Simulation summary

compound, space group, system, lab value, theory, remark, result
rhombohedral SnB₂MoO₆, "R3̄, rhombohedral", -, -, MACE-MPA-0 (machine-learned potential), -, elastic stiffness c44 23.28 GPa; νH 0.345; polycrystalline P-wave velocity 5.115 km/s; shear sound speed (polycrystalline) 2.486 km/s; ΘD (elastic) 364.1 K
triclinic C₁₀H₆F₆N₂O₂, "P1̄, triclinic", -, -, LDA, doubtful: it includes the strain energy of another functional's geometry, formation energy -0.81 eV per atom
Cr2FeGaN, P4/mmm, -, -, MACE-MPA-0 (machine-learned potential), without LO-TO splitting, top zone-centre optical mode 447 cm^-1
trigonal Tl₂PtF₆, "P3̄m1, trigonal", "+3% uniaxial strain along [1-100], other dimensions held", -, HSE06, -, computed minimum vertical band gap 4.003 eV; median energy of optical excitations 8.604 eV
rhombohedral In₅N₄As, "R3m, rhombohedral", -, -, MACE-MPA-0 (machine-learned potential), without LO-TO splitting, top zone-centre optical mode 534 cm^-1
trigonal GaAl₆ScN₈, "P3m1, trigonal", -, -, SevenNet-0+D3(BJ) (machine-learned potential), -, bulk modulus B0 198 GPa
monoclinic IrPtGeSi, "Pm, monoclinic", +1.5% biaxial strain in the (010) plane, -, r2SCAN, -, longest Pt–neighbour distance in the first coordination sphere 3.063 Å; (010) out-of-plane strain -1.450 %
trigonal MoWNbS₆, "P3m1, trigonal", -, -, rVV10, -, elastic stiffness c33 56.53 GPa; elastic stiffness c44 14.18 GPa; νH 0.251
Mn3Ga, P63/mmc, at 2 GPa, "Mn3Ga (D0_22, I4/mmm) at ambient pressure: magnetic anisotropy constant = 1 MJ/m³ (298 K); Mn3Ga (I4/mmm) at ambient pressure: ordered moment = 2 μB (powder, for Mn, neutron diffraction)", PBEsol, not the ground state, DOS near EF (about ±0.2 eV) 1.496 states/eV per atom; spin polarization P close to the Fermi level 61.45 %; maximum local spin moment 1.023 μ_B; MAE per atom (> 0 for easy axis) -0.158 meV/atom; magnetocrystalline anisotropy energy density (positive for an easy axis) -2.250 MJ/m³; orbital moment of the most magnetic element 0.002 μ_B
trigonal AlK₂F₆, "P3̄m1, trigonal", at 10 GPa, -, WC, -, average volume per atom 11.5 Å^3/atom
monoclinic Sr₄Ba₂N₃H₃, "C2/m, monoclinic", "+1.5% biaxial strain in the (010) plane, other dimensions held", -, HSE06, -, effective mass of electrons 0.60 m_0
Nb4W2Mo3, P-3m1, -0.5% biaxial strain in the (0001) plane, -, PET-OMat-S (machine-learned potential), -, strain-induced change in total energy 0.687 meV/atom; mean in-plane stress (negative in compression) -1.301 GPa
rhombohedral RbIBr₂ (rubidium dibromoiodate), "R3̄m, rhombohedral", -1.2% uniaxial strain along [0001], -, r2SCAN, doubtful, directionally averaged hole effective mass (harmonic mean) 2.048 m_0
orthorhombic FeNb₈, "Fmmm, orthorhombic", at 8 GPa, -, HSE06, -, average volume per atom 16.3 Å^3/atom
NaCrF6, Fm-3m, -, -, PBEsol, -, net spin moment 0.12 μB per atom
orthorhombic CoPSiO, "Pmc2₁, orthorhombic", -, -, PBEsol, -, net spin moment 0.36 μB per atom
monoclinic Al₆Ga₂N₆AsP, "Cm, monoclinic", +3% uniaxial strain along [100], -, MACE-MPA-0 (machine-learned potential), -, strain-induced change in total energy 6.326 meV/atom; uniaxial normal stress (compression negative) 5.233 GPa
KNaNpCl6, Cm, -, -, PBEsol, -, maximum local spin moment 3.156 μ_B
BeZn3Se4, P-43m, "+3% uniaxial strain along [001], other dimensions held", -, PBEsol, -, directionally averaged hole effective mass (harmonic mean) 0.300 m_0; strain-induced change in total energy 5.327 meV/atom; uniaxial normal stress (compression negative) 2.836 GPa
hexagonal LiIO₃ (lithium iodate), "P6₃, hexagonal", +2% uniaxial strain along [0001], unstrained LiIO3 (P63): volume = 13.44 Å³/atom (diffraction), LDA, -, average volume per atom 12.3 Å^3/atom
rhombohedral P (elemental phosphorus), "R3̄m, rhombohedral", started as C2/m, "P (black phosphorus (orthorhombic), Cmce): band gap = 0.33 eV (4.4 K, scanning tunneling spectroscopy)", rev-vdW-DF2, -, computed E_gap 0.00 eV
SnPtO4, I41md, -, -, MACE-MPA-0 (machine-learned potential), -, G_VRH 69.99 GPa; Young's modulus (Voigt–Reuss–Hill average) 185.3 GPa; elastic stiffness c11 318.0 GPa; elastic stiffness c12 31.30 GPa; elastic stiffness c13 134.7 GPa; elastic stiffness c33 391.3 GPa
orthorhombic YGeSi, "Cmcm, orthorhombic", -, -, PBEsol, -, minimum optical phonon frequency ω_min at the Γ point (imaginary modes negative) 86.11 cm^-1
monoclinic C₆FI₂N₃O₆, "C2, monoclinic", +2% uniaxial strain along [001], -, r2SCAN+D3(BJ), -, average volume per atom 16.3 Å^3/atom
tetragonal PbMn₄Sc₄Si₃, "I4mm, tetragonal", spins alternating (110) planes, -, PBEsol, -, average volume per atom 16.2 Å^3/atom
monoclinic LaC₂ (lanthanum carbide), "C2/m, monoclinic", -, "LaC2 (tetragonal CaC2-type, I4/mmm): bulk modulus = 76.3 GPa (300 K, synchrotron powder XRD in diamond anvil cell)", PET-OMat-S (machine-learned potential), -, bulk modulus B0 72 GPa
C40 VSi2, P6222, -0.5% biaxial strain in the (11-20) plane, -, optB88-vdW, -, DOS near EF (about ±0.2 eV) 0.563 states/eV per atom
Zr4Co5Ag3Sn4, P-43m, -, -, PBEsol, doubtful, net spin moment 0.17 μB per atom
Mo2W2S7Te, P3m1, +0.8% uniaxial strain along [11-20], -, GFN1-xTB (tight binding), -, computed E_gap 1.07 eV
delafossite CoPdO₂, -, +3.6% shear strain between [1-100] and [0001], -, vdW-DF-cx, -, DOS near EF (about ±0.2 eV) 0.216 states/eV per atom; average vF 4.069 10⁵ m/s
orthorhombic V₂S₅ (vanadium(V) sulfide), "Pmmn, orthorhombic", -, -, rVV10, -, computed minimum vertical band gap 0.541 eV
rhombohedral WTa₃B₃, "R3m, rhombohedral", +0.75% uniaxial strain along [0001], -, r2SCAN, -, average volume per atom 12.9 Å^3/atom